Computed values

| formula | symmetry | case | method | remark | result | lab value |
|---|---|---|---|---|---|---|
| Ag$_{2}$CuSn(100) surface | Pmn2$_{1}$ | 6.9 Å film | PBEsol | - | work function 4.54 eV | - |
| 3C-SiC | F-43m | - | optB88-vdW | - | volume 10.7 Å³ per atom | volume = 10.35 Å³/atom (diffraction) |
| ordered InP$_{0.5}$As$_{0.5}$(11-20) surface | P3m1 | 4.2 Å film | PBEsol | - | surface energy 0.48 J/m² | - |
| CoCl$_{2}$ (cobaltous chloride) | C2/m | neutral V$_{Co}$, 36-atom cell, Co-rich | r2SCAN | doubtful: it includes the strain energy of another functional's geometry | formation energy 3.08 eV | - |